Computed values

Calculations on AsLa2O8P in #82 ([100] axis strained uniaxially by +2%) with PET-OMAD-S (machine-learned potential) (remark: doubtful: the cells may differ in a second way, such as a distortion that only some of them made, so their differences needn't come from the stated change) yield an energy difference ΔE with respect to the unstrained lattice of -4.201 meV per atom and an axial stress under uniaxial loading (tensile positive) of 0.154 GPa.

With TM, we obtain for MgGeO3 in R3 (-3.6% biaxial strain in the (0001) plane) a calculated lowest direct bandgap of 3.347 eV. When unstrained MgGeO3 (Pbca) is measured, the optical gap is 5.68 eV (polycrystal, 295 K, diffuse reflectance).

Calculations on Co3C in R-3c with r2SCAN meta-GGA yield a mean atomic volume of 9.6 Å³ per atom.

With r2SCAN meta-GGA, we obtain for orthorhombic BiFeO3 (remark: not the ground state) a mean atomic volume of 12.1 Å³ per atom. As measured, BiFeO3 (R3c) has a volume of 12.36 Å³/atom (296 K, diffraction).